Simulation summary

| Crystal | Symmetry | System | Functional | Remark | Result | observed |
|---|---|---|---|---|---|---|
| intermetallic CaAuInGa | #12 | 4.5 GPa | r2SCAN meta-GGA | - | unit-cell edge length a 10.33 Å; lattice parameter b 4.459 Å; cell length c 7.084 Å; D$_{calc}$ 8.585 g/cm^3; mean distance to the closest neighbouring atom 2.760 Å; shortest Ga–X distance (X in the first shell) 2.611 Å | - |
| intermetallic CoPt | #51 | - | rev-vdW-DF2 | not the ground state | density of states N(E) averaged over approximately E$_{F}$ ± 0.4 eV 1.538 states/eV per atom; maximum site-projected spin moment 1.863 μ_B | CoPt (P4/mmm): ordered moment = 1.7 μB (powder, for Co, neutron diffraction) |
| cesium cadmium tin telluride (Cs$_{2}$Cd$_{2}$SnTe$_{4}$) | #12 | uniaxial strain ε = -2% along [100] | r2SCAN meta-GGA | - | largest Te–ligand distance in the first coordination shell 3.283 Å; mean transverse strain ε$_{trans}$ 0.432 % | - |
| Ti3Ru2Au | P4/mmm | - | r2SCAN meta-GGA | - | cell volume per atom 15.3 Å³/atom | - |
| O$_{6}$P$_{2}$Pd | #53 | uniaxial strain ε = +3% along [100] | HSE06 hybrid DFT | without LO-TO splitting | maximum zone-center phonon frequency (no LO-TO splitting) 1225 cm^-1 | - |
| KNa$_{2}$O$_{4}$Sb | #121 | - | r2SCAN+D3(BJ) | - | calculated bandgap 3.39 eV | - |
| lutetium zirconium niobium oxide (LuZr$_{2}$NbO$_{8}$) | #82 | - | DFT (PBEsol) | - | formation energy per atom -3.32 eV atom⁻¹ | - |
| BiSeCl (bismuth selenide chloride) | #186 | - | rev-vdW-DF2 | - | wavenumber of the lowest-lying optical phonon at the Brillouin zone centre (negative if imaginary) 20.19 cm^-1; direction-averaged lattice contribution to the thermal conductivity at room temperature 2.668 W/(m·K); lattice thermal conductivity perpendicular to the c axis at room temperature 3.614 W/(m·K); c-axis lattice thermal conductivity at room temperature 0.775 W/(m·K); average lattice thermal conductivity of the isotopically pure crystal at room temperature 2.684 W/(m·K) | - |
| Na$_{2}$SnO$_{3}$ (disodium tin trioxide) | #15 | - | r2SCAN+D3(BJ) | - | formation energy per atom -1.87 eV atom⁻¹ | Na2SnO3 (phase not stated): formation enthalpy = -276 kcal/mol (298 K) |
| lithium copper oxide (Li$_{5}$CuO$_{4}$) | #12 | - | PBEsol+U | - | B$_{0}$ 82 GPa | - |
| tantalum vanadium molybdenum phosphide (TaVMoP$_{3}$) | #8 | - | SCAN | - | density of states N(E) averaged over approximately E$_{F}$ ± 0.2 eV 0.442 states/eV per atom | - |
| intermetallic AuPt$_{2}$Zn | #123 | - | PET-OMat-S (machine-learned potential) | - | modulus of rigidity (Hill average) 44.92 GPa; modulus of elasticity (Hill average) 124.5 GPa; elastic tensor component C$_{11}$ 219.5 GPa; elastic tensor component C$_{12}$ 155.0 GPa; elastic tensor component C$_{13}$ 168.3 GPa; elastic tensor component C$_{33}$ 218.6 GPa | - |
| TiCuAl4 | Amm2 | - | HSE06 hybrid DFT | doubtful: it includes the strain energy of another functional's geometry | formation energy per atom -0.29 eV atom⁻¹ | - |
| iron lead silicide (Fe$_{3}$PbSi$_{2}$) | #187 | - | r2SCAN meta-GGA | - | density of states N(E) averaged over approximately E$_{F}$ ± 0.2 eV 0.455 states/eV per atom; DOS spin polarization near E$_{F}$ 11.06 %; maximum site-projected spin moment 2.488 μ_B | - |
| Co3NiCu8 | P-3m1 | - | PBEsol+SOC | - | density of states N(E) averaged over approximately E$_{F}$ ± 0.4 eV 0.802 states/eV per atom; maximum site-projected spin moment 1.507 μ_B; highest atom-resolved orbital moment m$_{L}$ in absolute value 0.075 μ_B | - |
| Al$_{2}$As$_{2}$InN | #156 | (0001) in-plane biaxial strain of -0.5% | rMS-RPBEl | - | cell volume per atom 20.5 Å³/atom | - |